First-principles data

Task: estimate the DFT (r2SCAN) result for the intermetallic Fe5Co4Ni(110) surface (space group P4/mmm, tetragonal) (7.9 Å thick layer).
Answer: work function 4.91 eV

Q: What does DFT (PBE) give for Sc2YInO6 (space group R3) (remark: doubtful)?
A: The hole mass (harmonic mean over directions) is 1.768 m_e.

Task: estimate the DFT (PBEsol) result for ordered Cd0.25Mg0.75O (space group Amm2, orthorhombic).
Answer: static dielectric constant 6.7

Task: estimate the DFT (PBE) result for a germanium atom occupying an aluminum lattice site (site 2 of 5) in intermetallic NbWAl10 (space group P312, trigonal) (1-in-30 replacement).
Answer: substitution energy 0.45 eV

Task: estimate the hybrid DFT (HSE06) result for the marcasite-type RuSb2(010) surface (16.7 Å thick layer) (remark: doubtful: the step to a band edge, which was taken from another method's bands, may not hold here).
Answer: calculated band gap 0.20 eV
When bulk RuSb2 (marcasite, Pnnm) is measured, the band gap is 0.29 eV (single crystal, electrical resistivity).

Task: estimate the PET-MAD-S 1.6 (machine-learned potential) result for intermetallic Nb2WMo2 (space group C2/m, monoclinic).
Answer: volume 16.7 Å³/atom

Q: What does r²SCAN+D3(BJ) give for a gallium atom occupying a carbon lattice site in CaZnC2O6 (space group R-3, rhombohedral) (1-in-8 replacement) (remark: doubtful: the cell isn't fully relaxed)?
A: The net spin moment of the cell is 1 μB and the largest spin moment on one atom is 0.160 μB.

Task: estimate the DFT (PBEsol) result for Na3LiB4O8 (space group P1, triclinic).
Answer: mean distance from Na to its 4 nearest neighbours 2.277 Å